{"compound": "FeV2", "space_group": "Cmcm, no. 63", "system": "fixed Ti2Fe cell", "method": "MACE-MPA-0 (machine-learned potential)", "remark": "without LO-TO splitting", "highest Γ-point phonon frequency [cm⁻¹]": 187}
{"compound": "Cd2MgO5Zn2", "space_group": "R3m, no. 160", "method": "r2SCAN", "remark": "without LO-TO splitting", "highest Γ-point phonon frequency [cm⁻¹]": 629}
{"compound": "Fe2NiPt5", "space_group": "I4/mmm, no. 139", "system": "-3.6% equibiaxial strain in (001)", "method": "EAM (force field)", "remark": "without LO-TO splitting", "highest Γ-point phonon frequency [cm⁻¹]": 227}
{"compound": "CaGe2O5", "space_group": "P-1", "system": "+2% biaxial strain in the (100) plane, other dimensions held", "method": "PET-OMat-S (machine-learned potential)", "remark": "without LO-TO splitting", "highest Γ-point phonon frequency [cm⁻¹]": 766}
{"compound": "ReFe2In", "space_group": "Fm-3m", "method": "SevenNet-0 (machine-learned potential)", "remark": "without LO-TO splitting", "highest Γ-point phonon frequency [cm⁻¹]": 187}
{"compound": "Al2Ga3P4Sb", "space_group": "R3m, no. 160", "method": "MACE-MPA-0 (machine-learned potential)", "remark": "without LO-TO splitting", "highest Γ-point phonon frequency [cm⁻¹]": 428}
{"compound": "1T-PdSe2", "space_group": "P-3m1, no. 164", "system": "at a pressure of 20 GPa", "method": "HSE12s", "remark": "without LO-TO splitting", "highest Γ-point phonon frequency [cm⁻¹]": 276, "expt.": "PdSe2 (orthorhombic puckered pentagonal layered, Pbca) at ambient pressure: highest zone-centre phonon = 271.5 cm⁻¹ (300 K, Raman)"}
{"compound": "FeRuScTi", "space_group": "F-43m, no. 216", "system": "fixed ScZrRuFe cell", "method": "MACE-MPA-0 (machine-learned potential)", "remark": "without LO-TO splitting", "highest Γ-point phonon frequency [cm⁻¹]": 222}
{"compound": "Ga2In2Se3Te", "space_group": "Cm, no. 8", "system": "(100) biaxial strain, ε_∥ = +2%, ε_⊥ = 0", "method": "rVV10", "remark": "without LO-TO splitting", "highest Γ-point phonon frequency [cm⁻¹]": 251}
{"compound": "rock-salt CdSe", "method": "HSE12", "remark": "without LO-TO splitting", "highest Γ-point phonon frequency [cm⁻¹]": 83, "expt.": "CdSe (wurtzite, P63mc): zone-centre TO phonon = 172 cm⁻¹ (E1 (E perpendicular to c))"}
{"compound": "As2AuK4Rb", "space_group": "R-3m, no. 166", "method": "MACE-MPA-0+D3(BJ) (machine-learned potential)", "remark": "without LO-TO splitting", "highest Γ-point phonon frequency [cm⁻¹]": 197}
{"compound": "CuNNi3", "space_group": "Pm-3m, no. 221", "method": "PET-OMat-S (machine-learned potential)", "remark": "without LO-TO splitting", "highest Γ-point phonon frequency [cm⁻¹]": 556}
{"compound": "ordered GaP0.2Sb0.8", "space_group": "R3m, no. 160", "method": "r2SCAN", "remark": "without LO-TO splitting", "highest Γ-point phonon frequency [cm⁻¹]": 345}
{"compound": "CrIr3", "space_group": "Pm-3m, no. 221", "method": "PET-OMat-S (machine-learned potential)", "remark": "without LO-TO splitting", "highest Γ-point phonon frequency [cm⁻¹]": 177}
{"compound": "As2Ga2In3P3", "space_group": "R3m, no. 160", "method": "GAM", "remark": "without LO-TO splitting", "highest Γ-point phonon frequency [cm⁻¹]": 340}
{"compound": "AgHfMgZn", "space_group": "F-43m, no. 216", "method": "HSE06", "remark": "without LO-TO splitting", "highest Γ-point phonon frequency [cm⁻¹]": 242}